Q: What does PET-OMat-S (machine-learned potential) give for YRu4Si6 (space group I-42m)?
A: The elastic constant C44 is 80.15 GPa, the Poisson's ratio (Hill average) is 0.316, the longitudinal speed of sound in a polycrystal is 6.364 km/s, the transverse speed of sound in a polycrystal is 3.301 km/s and the elastic Debye temperature is 433.8 K.

When CdGeAs2 (I-42d) is measured, the C44 is 43.2 GPa (single crystal), the Poisson's ratio is 0.315, the longitudinal speed of sound is 3.78 km/s and the Debye temperature is 241 K (chalcopyrite, calorimetric, 0 K value, low-temperature specific heat).
Task: estimate the PET-MAD-S 1.6 (machine-learned potential) result for chalcopyrite cadmium germanium arsenide.
Answer: elastic constant C44 38.99 GPa, Poisson's ratio (Hill average) 0.292, longitudinal speed of sound in a polycrystal 4.284 km/s, transverse speed of sound in a polycrystal 2.321 km/s and elastic Debye temperature 262.8 K

Task: estimate the MACE-MPA-0 (machine-learned potential) result for Hf3RhFe2Al3 (space group P-62m, #189).
Answer: elastic constant C44 90.14 GPa, Poisson's ratio (Hill average) 0.317, longitudinal speed of sound in a polycrystal 4.591 km/s, transverse speed of sound in a polycrystal 2.377 km/s and elastic Debye temperature 314.4 K

Q: What does PET-OMat-S (machine-learned potential) give for Gd4Fe3CoSi4 (space group I-42m)?
A: The elastic constant C44 is 33.06 GPa, the Poisson's ratio (Hill average) is 0.197, the longitudinal speed of sound in a polycrystal is 3.948 km/s, the transverse speed of sound in a polycrystal is 2.425 km/s and the elastic Debye temperature is 302.6 K.

Q: What does PET-OMat-S (machine-learned potential) give for TlCu2InCl6 (space group R-3, #148)?
A: The elastic constant C44 is 4.31 GPa, the Poisson's ratio (Hill average) is 0.370, the longitudinal speed of sound in a polycrystal is 2.606 km/s, the transverse speed of sound in a polycrystal is 1.183 km/s and the elastic Debye temperature is 129.7 K.

Q: What does PET-OMat-S (machine-learned potential) give for TiRhCoPb (space group R3m)?
A: The elastic constant C44 is 34.67 GPa, the highest zone-centre vibration of the computed cell is 227.2 cm⁻¹, the Poisson's ratio (Hill average) is 0.377, the longitudinal speed of sound in a polycrystal is 4.275 km/s, the transverse speed of sound in a polycrystal is 1.901 km/s and the elastic Debye temperature is 253.4 K.

Measurements on unstrained La2O3 (P-3m1) find a Debye temperature of 433 K.
Task: estimate the PET-OMat-S (machine-learned potential) result for lanthana (space group P-3m1, #164) (on the lattice of Pu2O3).
Answer: elastic constant C44 83.05 GPa, Poisson's ratio (Hill average) 0.360, longitudinal speed of sound in a polycrystal 6.040 km/s, transverse speed of sound in a polycrystal 2.826 km/s and elastic Debye temperature 387.8 K

Task: estimate the PET-OMat-S (machine-learned potential) result for Rb3MnCl5 (space group I4/mcm).
Answer: elastic constant C44 8.55 GPa, Poisson's ratio (Hill average) 0.280, longitudinal speed of sound in a polycrystal 2.747 km/s, transverse speed of sound in a polycrystal 1.518 km/s and elastic Debye temperature 157.0 K

Task: estimate the MACE-MPA-0 (machine-learned potential) result for ZrCrAl6 (space group P4/mmm, #123).
Answer: elastic constant C44 94.58 GPa, Poisson's ratio (Hill average) 0.218, longitudinal speed of sound in a polycrystal 7.575 km/s, transverse speed of sound in a polycrystal 4.547 km/s and elastic Debye temperature 595.4 K

Task: estimate the DFT (PBEsol) result for titanium monosulfide (space group I41md, #109).
Answer: elastic constant C44 108.4 GPa, Poisson's ratio (Hill average) 0.214, longitudinal speed of sound in a polycrystal 8.188 km/s, transverse speed of sound in a polycrystal 4.941 km/s and elastic Debye temperature 669.8 K

Q: What does DFT (PBEsol) give for CrPt4Ni3 (space group I4/mmm)?
A: The elastic constant C44 is 137.3 GPa, the Poisson's ratio (Hill average) is 0.304, the longitudinal speed of sound in a polycrystal is 4.993 km/s, the transverse speed of sound in a polycrystal is 2.649 km/s and the elastic Debye temperature is 375.0 K.

Q: What does PET-OMat-S (machine-learned potential) give for SrSn2Te3 (space group P-3m1, #164)?
A: The elastic constant C44 is 34.56 GPa, the Poisson's ratio (Hill average) is 0.249, the longitudinal speed of sound in a polycrystal is 3.418 km/s, the transverse speed of sound in a polycrystal is 1.975 km/s and the elastic Debye temperature is 199.8 K.

Q: What does PET-OMat-S (machine-learned potential) give for HfRh6Sn (space group P4/mmm)?
A: The elastic constant C44 is 125.1 GPa, the Poisson's ratio (Hill average) is 0.302, the longitudinal speed of sound in a polycrystal is 5.095 km/s, the transverse speed of sound in a polycrystal is 2.713 km/s and the elastic Debye temperature is 362.6 K.

Q: What does PET-MAD-S 1.6 (machine-learned potential) give for Hf3GaC2 (space group P63/mmc, #194)?
A: The elastic constant C44 is 126.2 GPa, the Poisson's ratio (Hill average) is 0.196, the longitudinal speed of sound in a polycrystal is 5.285 km/s, the transverse speed of sound in a polycrystal is 3.250 km/s and the elastic Debye temperature is 433.8 K.

Task: estimate the SevenNet-0 (machine-learned potential) result for Al6N4PAs (space group P3m1, #156) (on the lattice of Ga6N4PAs) (remark: doubtful: it relaxed to a cell whose proportions differ from the given one's by over 8%).
Answer: elastic constant C44 42.08 GPa, Poisson's ratio (Hill average) 0.267, longitudinal speed of sound in a polycrystal 6.791 km/s, transverse speed of sound in a polycrystal 3.828 km/s and elastic Debye temperature 519.6 K

Task: estimate the PET-OMAD-S (machine-learned potential) result for In3P2As (space group P-4m2, #115) (P-4m2 order with 44% unlike pairs).
Answer: elastic constant C44 39.37 GPa, Poisson's ratio (Hill average) 0.294, Vickers hardness (empirical estimate) 4.419 GPa, longitudinal speed of sound in a polycrystal 4.455 km/s, transverse speed of sound in a polycrystal 2.404 km/s and elastic Debye temperature 268.6 K

Task: estimate the PET-OMat-S (machine-learned potential) result for SrGa2As2 (space group P63/mmc, #194).
Answer: elastic constant C44 37.52 GPa, Poisson's ratio (Hill average) 0.206, longitudinal speed of sound in a polycrystal 4.409 km/s, transverse speed of sound in a polycrystal 2.684 km/s and elastic Debye temperature 300.9 K

Q: What does SevenNet-0 (machine-learned potential) give for LaPt2Al2 (space group P4/nmm)?
A: The elastic constant C44 is 17.31 GPa, the Poisson's ratio (Hill average) is 0.439, the longitudinal speed of sound in a polycrystal is 3.469 km/s, the transverse speed of sound in a polycrystal is 1.141 km/s and the elastic Debye temperature is 143.1 K.

Task: estimate the EAM (force field) result for Fe3Co2Pt (space group P-3m1, #164).
Answer: elastic constant C44 69.07 GPa, Poisson's ratio (Hill average) 0.343, longitudinal speed of sound in a polycrystal 5.382 km/s, transverse speed of sound in a polycrystal 2.633 km/s and elastic Debye temperature 390.4 K

Q: What does PET-OMat-S (machine-learned potential) give for Ag8Ga (space group I4/mmm, #139)?
A: The elastic constant C44 is 30.73 GPa, the Poisson's ratio (Hill average) is 0.392, the longitudinal speed of sound in a polycrystal is 3.376 km/s, the transverse speed of sound in a polycrystal is 1.425 km/s and the elastic Debye temperature is 184.1 K.

Q: What does PET-OMat-S (machine-learned potential) give for TiIrCuAl5 (space group P3m1, #156)?
A: The elastic constant C44 is 55.71 GPa, the Poisson's ratio (Hill average) is 0.303, the longitudinal speed of sound in a polycrystal is 5.754 km/s, the transverse speed of sound in a polycrystal is 3.057 km/s and the elastic Debye temperature is 407.1 K.

Task: estimate the PET-OMat-S (machine-learned potential) result for Fe4CoNi3 (space group P4/mmm, #123).
Answer: elastic constant C44 106.5 GPa, Poisson's ratio (Hill average) 0.306, longitudinal speed of sound in a polycrystal 5.462 km/s, transverse speed of sound in a polycrystal 2.886 km/s and elastic Debye temperature 429.3 K

Task: estimate the PET-OMat-S (machine-learned potential) result for Hf6VCrMn8 (space group I4/mmm, #139) (on the lattice of Ti6VCrMn8).
Answer: elastic constant C44 63.56 GPa, Poisson's ratio (Hill average) 0.363, longitudinal speed of sound in a polycrystal 5.570 km/s, transverse speed of sound in a polycrystal 2.586 km/s and elastic Debye temperature 370.5 K

Q: What does PET-OMat-S (machine-learned potential) give for Pd5Pt (space group P-62m)?
A: The elastic constant C44 is 27.13 GPa, the Poisson's ratio (Hill average) is 0.401, the longitudinal speed of sound in a polycrystal is 4.150 km/s, the transverse speed of sound in a polycrystal is 1.690 km/s and the elastic Debye temperature is 229.0 K.